HgZn2Te3 [P3m1] / LDA / volume 29.5 Å³ per atom
GeHf₄Nb₂Si₃Ta₂ [C2] / r2SCAN / volume 17.9 Å³ per atom
PdPtS₈Sn₂ [P1̄] / PET-OMAD-S+D3(BJ) (machine-learned potential) / volume 19.0 Å³ per atom
O₂SSc₂ [P3̄m1], -3% uniaxial deformation along [0001] / LAK / volume 13.7 Å³ per atom [observed: unstrained O2SSc2 (P63/mmc): volume = 13.43 Å³/atom (diffraction)]
GaLa₃O [Pm3̄m] / PET-OMAD-S (machine-learned potential) / volume 24.6 Å³ per atom
B2 NiMn [Pm-3m] / HISS / volume 13.0 Å³ per atom [observed: volume = 13.23 Å³/atom (diffraction)]
MgO₃Zn₂ [I4̄m2], under 5 GPa pressure / rigid-ion Morse (force field) / volume 11.4 Å³ per atom
Ag₂Cs₂KRbSb₂ [Pm] / HSE06 / volume 40.3 Å³ per atom
rock-salt CZr [Fm3̄m], (110) plane strained biaxially by -3% / PBEsol / volume 12.2 Å³ per atom [observed: unstrained CZr (Fm-3m): volume = 12.98 Å³/atom (298 K, diffraction)]
Bi₂CdK₄ [R3̄m] / r2SCAN / volume 47.0 Å³ per atom
GeO₄Zn₂ [I4̄2m] / AM05+U / volume 12.5 Å³ per atom [observed: GeO4Zn2 (R-3): volume = 13.41 Å³/atom (diffraction)]
Cl₂H₅N [Imm2] / HSE06+D3 / volume 13.9 Å³ per atom